First-principles data

## Hf4C3N (R-3m)
PBE results
N(E) within ~0.4 eV of EF: 0.148 states/eV per atom

## 2H-MoSSe (P63mc, no. 186)
PBE0 results
computed largest energy gap near the Fermi level: 2.078 eV
computed highest occupied to lowest unoccupied eigenvalue gap: 2.078 eV
experimental value: MoSSe (Janus 1H monolayer, P3m1): optical gap = 1.75 eV (monolayer, 77 K, photoluminescence)